First-principles data

* Ba3MgO in Pm-3m, (110) face: r²SCAN+rVV10 E_vac − EF 2.6 eV
* CuNi2O4 in I4_1/amd: DFT-HSE06 average volume per atom 10 A^3/atom
* Cd2ZnSe3 in Imm2: r²SCAN+rVV10 theoretical band gap 1.2 eV; vs experiment: Cd2ZnSe3 (alloy, P63mc): band gap = 1.99 eV (295 K, photoluminescence)
* ScIr2In in P4/mmm: DFT-r2SCAN modulus of elasticity in shear 74 GPa, E 196 GPa
* Zr3SnO8 in P-43m, V_Zr⁰, Zr-rich chemical potentials: DFT-r2SCAN defect formation energy 14.9 eV
* NaSn(HPO4)F in P2_1/c: r²SCAN+rVV10 exfoliation energy normalised by in-plane area 34.5 meV/Å^2, exfoliation energy per unit area without the van der Waals term 21.6 meV/Å^2
* Cs2S2 in Immm: r²SCAN+rVV10 average volume per atom 41 A^3/atom; vs experiment: volume = 43.97 Å³/atom (diffraction)
* CaTa3S6 in P63/mcm: DFT-r2SCAN bulk modulus K 72 GPa
* calcite (CaCO3): r²SCAN+rVV10 bulk modulus K 87 GPa; vs experiment: bulk modulus = 69 GPa (calcite, 298 K)
* ScFeCo2 in R-3m, (01-12) surface: DFT-r2SCAN surface energy γ 2.3 J m⁻²
* InAsO3 in R3m: a search for surface states (r²SCAN) (remark: may differ on a face or cut of like energy; a learned potential puts a cut that couldn't be used 0.08 J/m² lower) theoretical in-gap extent of unoccupied surface states below the bulk CBM 0.00 eV, theoretical extension of filled surface states into the gap from the valence band edge 0.30 eV, theoretical combined extension of occupied and unoccupied surface states into the gap 0.30 eV
* DyNi4Al in Cmmm: DFT-r2SCAN (remark: 4f moments left out) net spin moment 0.0 μ_B/atom; vs experiment: DyNi4Al (CaCu5 type, P6/mmm): saturation moment per atom = 1.15 μB (polycrystal, 4 K, spontaneous, extrapolated to zero field, magnetisation)
* pyrochlore Ce2Nd2O7: r²SCAN+rVV10 (remark: 4f moments left out) net spin moment 0.0 μ_B/atom
* Zn2SiO4 phase IV: an optimally tuned hybrid (PBE-based) tuned short-range exact-exchange mixing parameter 32.5 %, spread of the Wannier function used for tuning 0.82 Å²
* HfSeI in P42/mmc, (100) surface: r²SCAN+rVV10 surface energy γ 0.4 J m⁻²
* Zn2Mn2Nb2O9 in P-3c1: DFT-r2SCAN bulk modulus K 167 GPa
* K2V3O8 in P4bm: HSE06, on the structure from r²SCAN, of the electrons alone, at long wavelengths RI 1.780, n_max − n_min 0.223
* TaSe5 in Cmcm, spin polarization neglected: r²SCAN+D4 density 6.34 g/cm^3, density of states at the Fermi level 0.244 per eV per atom
* chalcopyrite CuBSe2 in I-42d: DFT-PBEsol net spin moment 0.0 μ_B/atom
* Mg3TiO2(BO3)2 in Pmc2_1: DFT-HSE06 theoretical lowest direct bandgap 4.15 eV
* HfPt2Ag in Pmmn: DFT-r2SCAN net spin moment 0.0 μ_B/atom
* Ca3GeSi2O9 in P-1: DFT-r2SCAN bulk modulus K 96 GPa
* Rb2Cr2O7 in P-1: a search for hops corrected in HSE06 (with a learned potential, which alone relaxed some or all structures) copper interstitial migration energy along the most favorable pathway (HSE06) 0.512 eV
* Zn4Se3S in P-43m: an optimally tuned hybrid with spin-orbit coupling theoretical band gap 3.0 eV